DFT results

With EV93, we obtain for SnHf₂SSe₅ (#156) a computed Eg^dir of 1.353 eV.
With GW (G0W0@PBEsol), we obtain for indium niobate (#65) a computed Eg^dir of 3.556 eV.
With LDA, we obtain for Zn₃CdSeTe₃ (#38) a computed Eg^dir of 0.851 eV.
Measurements on PbS0.5Se0.5 (alloy, Fm-3m) find a band gap of 0.33 eV (300 K). With r2SCAN, we obtain for Pb2SSe (R-3m) a computed Eg^dir of 0.686 eV.
Calculations on calcium peroxide (#15) with TASK yield a computed Eg^dir of 4.146 eV.
With r2SCAN, we obtain for BiSb₃O₈ (#5) (+1% (001) biaxial strain) a computed Eg^dir of 3.134 eV.
With HSE06, we obtain for GaCu₂BTe₄ (#82) a computed Eg^dir of 1.851 eV.
Calculations on B₂NP (#122) (-1.2% (001) biaxial strain) with SOGGA11 yield a computed Eg^dir of 2.273 eV.
Calculations on Mg₂Cd₄Se₅Te (#156) (P = 0.5 GPa) with HSE06 yield a computed Eg^dir of 1.070 eV.
With HSE12, we obtain for Cd₂KRbAs₂ (#164) (lattice fixed to that of RbKCd₂P₂) a computed Eg^dir of 0.992 eV.
With DD-RSH-CAM, we obtain for AuCs₃I₂ (#139) a computed Eg^dir of 4.594 eV.
With r2SCAN+D3(BJ), we obtain for CdSbO₂F (#11) (+0.5% (100) biaxial strain) a computed Eg^dir of 2.600 eV.
With r2SCAN+SOC, we obtain for MgSnSe2 (R-3m) (at 2 GPa) (remark: doubtful: the gap is so narrow that the bands may be crossed or inverted) a computed Eg^dir of 0.431 eV.
Calculations on CuAuRb₂Se₂ (#12) (+2% strain along the [100] axis, no transverse cell relaxation) with r2SCAN yield a computed Eg^dir of 1.716 eV.
Experiment gives MgO (Fm-3m) a band gap of 7.83 eV. Calculations on zinc-blende magnesia with GW (G0W0@LDA) yield a computed Eg^dir of 6.058 eV.
In experiments on AgGaS2 (I-42d), the band gap is 2.6 eV (chalcopyrite, direct, approximate). Calculations on chalcopyrite silver thiogallate with PBEsol (remark: doubtful: two programs disagree under PBEsol) yield a computed Eg^dir of 0.829 eV.